Calculated properties

r2SCAN+rVV10 predicts that tetragonal MgBe3C2 in No. 129 has a V/N of 7.8 A^3/atom. r2SCAN+rVV10 gives monoclinic Bi3Se4Br in No. 11 a V/N of 29.5 A^3/atom. HSEsol predicts that MoSI in F-43m has a V/N of 22.5 A^3/atom. r2SCAN predicts that tetragonal Cs2LiLuSb2 in No. 115 has a V/N of 38.0 A^3/atom. r2SCAN gives monoclinic CoF4 (cobalt(IV) fluoride) in No. 14 a V/N of 12.2 A^3/atom. PBE predicts that orthorhombic RbGa3S5 in No. 24 has a V/N of 24.4 A^3/atom. r2SCAN+D4 predicts that HSBr in P21 has a V/N of 20.8 A^3/atom. PBE gives LiTlI4 in C2 a V/N of 67.4 A^3/atom. r2SCAN+rVV10 gives tetragonal Cs2RbCl3 in No. 123 a V/N of 32.5 A^3/atom. r2SCAN gives tetragonal CsHgCl3 in No. 140 a V/N of 31.4 A^3/atom. In experiments on CsHgCl3 (P21/c), the volume is 31.11 Å³/atom (diffraction). r2SCAN gives Fe(OH)2F in Cc a V/N of 8.9 A^3/atom. r2SCAN gives orthorhombic SrYbHf2O6 in No. 26 a V/N of 13.2 A^3/atom. r2SCAN predicts that tetragonal SrWO4 (strontium tungsten oxide) in No. 141 has a V/N of 16.9 A^3/atom. r2SCAN gives rhombohedral LiZnP (lithium zinc phosphide) in No. 160 a V/N of 15.0 A^3/atom. As measured, LiZnP (F-43m) has a volume of 16.08 Å³/atom (diffraction). PBE gives monoclinic TbTm2NbO7 in No. 8 a V/N of 13.3 A^3/atom. r2SCAN predicts that LiCuAl2Se4 in I-4 has a V/N of 22.2 A^3/atom. r2SCAN gives hexagonal Ba2Ga3Si in No. 191 a V/N of 27.8 A^3/atom. PBE predicts that tetragonal GdMg8Ru in No. 123 has a V/N of 22.5 A^3/atom. r2SCAN+rVV10 predicts that monoclinic Li7BeB3N6 in No. 5 has a V/N of 9.2 A^3/atom. r2SCAN+rVV10 predicts that orthorhombic CsRbPaF7 in No. 67 has a V/N of 21.2 A^3/atom. HSE06 predicts that orthorhombic TlBaO2Br in No. 63 has a V/N of 21.4 A^3/atom. r2SCAN predicts that tetragonal Nb2Mo in No. 139 (no spin) has a V/N of 17.1 A^3/atom. r2SCAN+rVV10 predicts that rhombohedral Rb2K4SbP in No. 166 has a V/N of 34.5 A^3/atom. r2SCAN gives monoclinic MnCrVS3 in No. 9 a V/N of 16.3 A^3/atom. PBE predicts that KAuO2 in Cmcm has a V/N of 21.5 A^3/atom. Experimentally, KAuO2 (Pmmm) has a volume of 15.75 Å³/atom (diffraction). r2SCAN+U predicts that cubic Rb2AgMoF6 in No. 225 has a V/N of 17.5 A^3/atom. r2SCAN+rVV10 gives GeI in P-3m1 a V/N of 33.6 A^3/atom. PBE predicts that trigonal NpOsPt in No. 156 has a V/N of 18.4 A^3/atom. PBE predicts that double perovskite Cs2NaSbCl6 in Fm-3m has a V/N of 32.9 A^3/atom. r2SCAN+U gives rhombohedral Bi3Mn2Sb3O14 in No. 166 a V/N of 13.0 A^3/atom. r2SCAN+rVV10 predicts that monoclinic RbLu2TaO6 in No. 8 has a V/N of 13.2 A^3/atom. r2SCAN predicts that cubic Li2PtSn in No. 216 has a V/N of 15.7 A^3/atom.